Crystal, Symmetry, Functional, Volume [Å³/atom], experiment
CaH4O2Cl2, C2/m, GGA-PBEsol, 16.4, CaH4O2Cl2 (Pbcn): volume 14.76 Å³/atom (diffraction)
LuSi, "P2_1/m, monoclinic", r²SCAN+SOC, 19.8, -
BiY2LaTe2, "C2/m, monoclinic", GGA-PBEsol, 30.4, -
AlCu2Sc, "Fm-3m, cubic", r²SCAN, 14.6, -
NiCo2Fe, "P4mm, tetragonal", PET-OMat-S (machine-learned potential), 11.0, -
AlIn2PAs2, "Pm, monoclinic", r²SCAN, 25.6, -
Pd2W, "Immm, orthorhombic", GGA-PBEsol, 14.6, -
Bi2Ba4S, "I4/mmm, tetragonal", r²SCAN, 45.1, -
ZnAuLaCa, "F-43m, cubic", r²SCAN+SOC, 25.1, -
CoTi3Hf3Sb2, "P-62m, hexagonal", MACE-MPA-0 (machine-learned potential), 19.1, -
Fe4TmSi2, "P4_2/mnm, tetragonal", GGA-PBEsol, 12.7, -
zincblende GaSb, "F-43m, cubic", PET-MAD-S 1.6 (machine-learned potential), 28.9, -
Na2Li2PtO4, Cm, HSE, 12.2, -
Cu2WSe4, P-42m, r²SCAN+rVV10, 24.0, -
ordered PbSe0.375S0.375Te0.25, "F222, orthorhombic", HSE, 29.7, -
CsBr2, I4/mmm, GGA-PBEsol, 43.0, -
InNi8, "I4/mmm, tetragonal", GGA-PBEsol, 11.3, -
SnPdRh2, "I4/mmm, tetragonal", GGA-PBEsol, 15.2, -
ordered CdTe0.75Se0.25, "P-43m, cubic", r²SCAN, 33.6, -
InPd2Sr, "R-3m, rhombohedral", SevenNet-0 (machine-learned potential), 24.4, -
InPtTa, "F-43m, cubic", r²SCAN+SOC, 20.0, -
ordered Sc4Al0.5In0.5BiN2, "Imm2, orthorhombic", PET-OMAD-S (machine-learned potential), 16.7, -
Ga2Sr3As4, "C2/c, monoclinic", GGA-PBEsol, 26.4, -
ordered Li2SiSe0.5S2.5, "Cm, monoclinic", r²SCAN, 20.3, -
Ag2LiPSe4, "I-42m, tetragonal", r²SCAN, 24.8, -
Ga3Ag3Ca, "P2_1/m, monoclinic", PET-OMAD-S (machine-learned potential), 18.3, -
SnHgCu2Te4, "Fmm2, orthorhombic", r²SCAN, 30.3, -
GaNiTa, "P-62m, hexagonal", GGA-PBEsol, 13.9, -
NbSrNO2, "I4cm, tetragonal", r²SCAN, 13.4, -
W5V3, "P4/mmm, tetragonal", MACE-MPA-0 (machine-learned potential), 15.1, -
HfTiCu, P4/nmm, PET-MAD-S 1.6 (machine-learned potential), 16.8, -
ScGa2AlO6, C2/c, r²SCAN, 10.8, -